[LDA] PtCu₃ (space group C2/m, no. 12) (remark: doubtful: it includes the strain energy of another functional's geometry): formation energy per atom = -0.08 eV atom⁻¹; vs lab value: PtCu3 (Pm-3m): formation enthalpy = -43.19 kJ/mol (powder, direct synthesis calorimetry)
[MS0] ScInCO (space group P6₃mc, no. 186): formation energy per atom = -1.17 eV atom⁻¹